Calculated properties

r²SCAN, quasi-harmonic to first order gives cubic Co₂Gd (space group Fd-3m) an αV/3 at 300 K (r2SCAN) of 15.3 10⁻⁶/K, a r2SCAN average linear TEC in the range 300–1000 K of 15.9 10⁻⁶/K, a r2SCAN-calculated mean Grüneisen constant at 300 K of 1.99 and a thermal pressure coefficient αK_T at 300 K calculated with r²SCAN of 5.15 MPa/K.

r²SCAN, quasi-harmonic to first order gives MgNiO3 (space group R-3) an αV/3 at 300 K (r2SCAN) of 6.9 10⁻⁶/K, a r2SCAN average linear TEC in the range 300–1000 K of 9.0 10⁻⁶/K, a r2SCAN-calculated mean Grüneisen constant at 300 K of 1.20 and a thermal pressure coefficient αK_T at 300 K calculated with r²SCAN of 3.69 MPa/K.

r²SCAN, quasi-harmonic to first order gives orthorhombic Ti₂LiN₃ (space group Cmcm) an αV/3 at 300 K (r2SCAN) of 9.0 10⁻⁶/K, a r2SCAN average linear TEC in the range 300–1000 K of 11.1 10⁻⁶/K, a r2SCAN-calculated mean Grüneisen constant at 300 K of 1.39 and a thermal pressure coefficient αK_T at 300 K calculated with r²SCAN of 3.61 MPa/K.

In experiments on AlScO3 (Pnma), the linear thermal expansion coefficient is 9 10⁻⁶/K (283 to 1373 K, high-temperature X-ray powder diffraction). r²SCAN, quasi-harmonic to first order gives orthorhombic AlScO₃ (space group Pbcn) an αV/3 at 300 K (r2SCAN) of 3.7 10⁻⁶/K, a r2SCAN average linear TEC in the range 300–1000 K of 5.2 10⁻⁶/K, a r2SCAN-calculated mean Grüneisen constant at 300 K of 0.69 and a thermal pressure coefficient αK_T at 300 K calculated with r²SCAN of 1.63 MPa/K.

r²SCAN+rVV10, quasi-harmonic to first order predicts that cubic Li₂NaP (space group Fm-3m) has an αV/3 at 300 K (r2SCAN) of 31.8 10⁻⁶/K, a r2SCAN-calculated mean Grüneisen constant at 300 K of 1.61 and a thermal pressure coefficient αK_T at 300 K calculated with r²SCAN of 3.83 MPa/K.

r²SCAN, quasi-harmonic to first order gives hexagonal Al₁₂Ta₅Ti₃Hf₈ (space group P6mm) an αV/3 at 300 K (r2SCAN) of 7.4 10⁻⁶/K, a r2SCAN average linear TEC in the range 300–1000 K of 7.9 10⁻⁶/K, a r2SCAN-calculated mean Grüneisen constant at 300 K of 1.42 and a thermal pressure coefficient αK_T at 300 K calculated with r²SCAN of 3.05 MPa/K.

r²SCAN, quasi-harmonic to first order gives La2WO6 (space group Pmn21) an αV/3 at 300 K (r2SCAN) of 7.2 10⁻⁶/K, a r2SCAN average linear TEC in the range 300–1000 K of 8.2 10⁻⁶/K, a r2SCAN-calculated mean Grüneisen constant at 300 K of 1.27 and a thermal pressure coefficient αK_T at 300 K calculated with r²SCAN of 2.74 MPa/K.

r²SCAN, quasi-harmonic to first order predicts that Ti3O3N2 (space group Cmcm) has an αV/3 at 300 K (r2SCAN) of 6.3 10⁻⁶/K, a r2SCAN average linear TEC in the range 300–1000 K of 7.7 10⁻⁶/K, a r2SCAN-calculated mean Grüneisen constant at 300 K of 1.37 and a thermal pressure coefficient αK_T at 300 K calculated with r²SCAN of 3.58 MPa/K.

r²SCAN, quasi-harmonic to first order gives hexagonal LaSbSiO₆ (space group P6₃22) an αV/3 at 300 K (r2SCAN) of 4.1 10⁻⁶/K, a r2SCAN average linear TEC in the range 300–1000 K of 5.4 10⁻⁶/K, a r2SCAN-calculated mean Grüneisen constant at 300 K of 0.84 and a thermal pressure coefficient αK_T at 300 K calculated with r²SCAN of 1.93 MPa/K.

r²SCAN, quasi-harmonic to first order gives tetragonal AlFeN₂ (space group P-4m2) an αV/3 at 300 K (r2SCAN) of 2.8 10⁻⁶/K, a r2SCAN average linear TEC in the range 300–1000 K of 4.4 10⁻⁶/K, a r2SCAN-calculated mean Grüneisen constant at 300 K of 0.60 and a thermal pressure coefficient αK_T at 300 K calculated with r²SCAN of 1.57 MPa/K.

r²SCAN, quasi-harmonic to first order gives cubic IrNaCs₂F₆ (space group Fm-3m) an αV/3 at 300 K (r2SCAN) of 27.8 10⁻⁶/K, a r2SCAN-calculated mean Grüneisen constant at 300 K of 1.59 and a thermal pressure coefficient αK_T at 300 K calculated with r²SCAN of 3.47 MPa/K.

r²SCAN, quasi-harmonic to first order predicts that orthorhombic Cu₁₀Hf₇ (space group Cmce) has an αV/3 at 300 K (r2SCAN) of 9.8 10⁻⁶/K, a r2SCAN average linear TEC in the range 300–1000 K of 10.1 10⁻⁶/K, a r2SCAN-calculated mean Grüneisen constant at 300 K of 1.65 and a thermal pressure coefficient αK_T at 300 K calculated with r²SCAN of 4.24 MPa/K.

r²SCAN, quasi-harmonic to first order gives trigonal Mg₉Sr₈Na₇ (space group P-3m1) an αV/3 at 300 K (r2SCAN) of 26.2 10⁻⁶/K, a r2SCAN-calculated mean Grüneisen constant at 300 K of 1.05 and a thermal pressure coefficient αK_T at 300 K calculated with r²SCAN of 1.15 MPa/K.

r²SCAN, quasi-harmonic to first order predicts that orthorhombic AlNbZr₂ (space group Cmcm) has an αV/3 at 300 K (r2SCAN) of 8.1 10⁻⁶/K, a r2SCAN average linear TEC in the range 300–1000 K of 8.8 10⁻⁶/K, a r2SCAN-calculated mean Grüneisen constant at 300 K of 1.41 and a thermal pressure coefficient αK_T at 300 K calculated with r²SCAN of 2.83 MPa/K.

Experiment gives Si (Fd-3m) a linear thermal expansion coefficient of 2.6 10⁻⁶/K (substrate). Experiment gives Si (diamond cubic, Fd-3m) a linear thermal expansion coefficient of 2.5 10⁻⁶/K (298 K). Experiment gives Si (diamond, Fd-3m) a Grüneisen parameter of 0.44. r²SCAN, quasi-harmonic to first order predicts that 9R-Si has an αV/3 at 300 K (r2SCAN) of 2.9 10⁻⁶/K, a r2SCAN average linear TEC in the range 300–1000 K of 3.9 10⁻⁶/K, a r2SCAN-calculated mean Grüneisen constant at 300 K of 0.51, a thermal pressure coefficient αK_T at 300 K calculated with r²SCAN of 0.83 MPa/K, a linear thermal expansion coefficient along the a axis at 300 K (r2SCAN) of 2.8 10⁻⁶/K and a coefficient of thermal expansion αb in the b direction at 300 K calculated with r2SCAN of 2.8 10⁻⁶/K.

r²SCAN, quasi-harmonic to first order gives rhombohedral GaBeBO₄ (space group R3) an αV/3 at 300 K (r2SCAN) of 2.5 10⁻⁶/K, a r2SCAN average linear TEC in the range 300–1000 K of 4.8 10⁻⁶/K, a r2SCAN-calculated mean Grüneisen constant at 300 K of 0.55 and a thermal pressure coefficient αK_T at 300 K calculated with r²SCAN of 1.46 MPa/K.